| Formula | Symmetry | lab value | Theory | Remark | Volume [Å³ per atom] |
|---|---|---|---|---|---|
| Sn3Ge2Si | Cm, No. 8 | - | r2SCAN | - | 28.1 |
| SnIn2PdCu5Sb | Pm, No. 6 | - | MACE-MPA-0 (machine-learned potential) | - | 17.9 |
| ZnHg2SeTe2 | Cm, No. 8 | - | PET-OMat-S+D3(BJ) (machine-learned potential) | - | 30.7 |
| PdNb2Te4Se2 | Cm | - | r2SCAN+rVV10 | - | 25.6 |
| La6AlCrO2 | Fm-3m | - | MACE-MPA-0 (machine-learned potential) | - | 25.9 |
| Nb2Zr3N5 | C2/m, No. 12 | - | r2SCAN | - | 11.6 |
| CoW2 | I4/mcm, No. 140 | - | PBEsol | - | 13.8 |
| Ru2WNbTa2 | Cmmm, No. 65 | - | PET-OMAD-S (machine-learned potential) | - | 15.8 |
| TiGeO4 | I-4m2, No. 119 | - | MACE-MPA-0 (machine-learned potential) | - | 11.4 |
| VBa2SeS3 | P21, No. 4 | - | PET-OMat-S (machine-learned potential) | - | 29.3 |
| Zr4AsSeS4 | Cm, No. 8 | - | SevenNet-0 (machine-learned potential) | - | 22.3 |
| BiCuYb | P63mc, No. 186 | - | MACE-MPA-0 (machine-learned potential) | - | 23.6 |
| Pb4SnS4Te | I4mm | - | r2SCAN | - | 28.7 |
| BiInPd4Mn2 | C2/m, No. 12 | - | PBEsol | - | 16.5 |
| AlNi6Ta | P4/mmm, No. 123 | - | EAM (force field) | - | 12.0 |
| Tl2HgGeTe4 | I-42m | volume = 30.85 Å³/atom (175 K, diffraction) | r2SCAN | - | 32.9 |
| CaCuBi | P-62m | - | PBEsol | - | 22.8 |
| Zn8SeTe7 | Pmm2 | - | LDA | - | 26.6 |
| Ga2SiO5 | Cmcm | - | MACE-MPA-0 (machine-learned potential) | - | 10.3 |
| NaO | Cmce | NaO (P-62m): volume = 12.40 Å³/atom (diffraction) | r2SCAN+D3(BJ)-ATM | - | 12.5 |
| kotulskite (PdTe) | P63/mmc | volume = 21.17 Å³/atom (diffraction) | PBEsol | - | 21.0 |
| SnHgCu2Te4 | Fmm2, No. 42 | - | OFR2 | - | 29.6 |
| MgSiO3 post-perovskite | - | MgSiO3 (Pbca): volume = 10.39 Å³/atom (diffraction) | HSE06 | - | 8.1 |
| Hg2ZnSe3 | P1, No. 1 | - | rev-vdW-DF2 | - | 24.6 |
| Ga3In3P2Sb3As | P1, No. 1 | - | r2SCAN | - | 27.6 |
| Cd2MgSe3 | Cc, No. 9 | - | PET-OMat-S (machine-learned potential) | - | 28.9 |
| InBa4O | I41/a, No. 88 | - | SevenNet-0 (machine-learned potential) | - | 47.5 |
| Mn12SiGe3 | Pm-3m, No. 221 | - | r2SCAN+rVV10 | doubtful: the cells may be in different spin or electronic states, so their differences needn't come from the stated change | 12.6 |
| TaLiO2 | P63/mmc, No. 194 | - | PBEsol | - | 9.4 |
| In4Zr5Hf | P4/mmm, No. 123 | - | r2SCAN | - | 22.3 |
| Nb2PbBaO6 | P4/mmm, No. 123 | - | r2SCAN | - | 13.6 |
| AuIn3Sr4N4 | I4mm, No. 107 | - | SevenNet-0 (machine-learned potential) | - | 20.5 |